DFT results

- chiolite Na5Al3F14 (101) surface, outermost layer F, subsurface F and F, from the bulk band edges: HSE06 VBM depth below vacuum 10.52 eV
- NiAuBi2 (0001) surface in P-3m1, outermost layer half a layer of Au, subsurface Bi: r²SCAN surface formation energy 0.74 J m⁻²
- M-YTaO4 in C2/c: r²SCAN mean atomic volume 12.3 Å³ per atom; vs lab value: YTaO4 (P2/c): volume 12.25 Å³/atom (diffraction)
- LaTa3O9 in C2/m, Ta on La's site: r2SCAN with HSE06 band edges (remark: further charges may be stable) no. of unpaired electrons for defect charge +2 0.00, no. of unpaired electrons for defect charge +1 1
- Mo2FeB2 in P4/mbm, V_Mo⁰, molybdenum chemical potential at its upper limit: r²SCAN formation energy without structural relaxation 3.40 eV, change in net magnetic moment 0.0 μ_B
- L12 TiPd3 (100) surface in Pm-3m, outermost layer half a layer of Pd, subsurface TiPd: r²SCAN WF 4.41 eV
- beta-CdP2 in P4_32_12, S_P, 8b site (0.02, 0.02, 0.63): r2SCAN with HSE06 band edges (+1/0) CTL above the VBM 1.50 eV, (+1/0) CTL below the CBM 0.64 eV, (0/-1) CTL above the VBM 1.53 eV, (0/-1) CTL below the CBM 0.61 eV
- Mn2NbSe6 in C2/m, single Mn ↔ Nb site swap, charge: 0: r2SCAN+rVV10 total energy change on exchanging the positions of two nearby atoms 0.04 eV